MnHgC4N4Se4 [I-4], Si_{C} defect, sublattice concentration 1/8 by DFT-r2SCAN → total magnetization of the cell 10 Bohr magnetons, highest spin moment of any atom 4.157 Bohr magnetons
Pt3AgAu [Cm] by DFT-PBEsol → density 18.95 g/cm^3, mean distance to the closest neighbouring atom 2.777 Å, unit cell dimension a 4.818 Å, unit cell dimension b 8.342 Å, lattice constant c 11.76 Å, angle β between the conventional lattice vectors a and c 97.95 deg
(11-20) CdS surface [R3m], 6.2 Å thick by r2SCAN+D3(BJ) → calculated minimum direct band gap 2.350 eV [observed: bulk CdS (greenockite, P63mc): band gap 2.4 eV]
K3HSe2O8 [C2/m] by DFT-PBEsol → volume per atom 15.6 Å³/atom [observed: K3HSe2O8 (C2/c): volume 15.53 Å³/atom (diffraction)]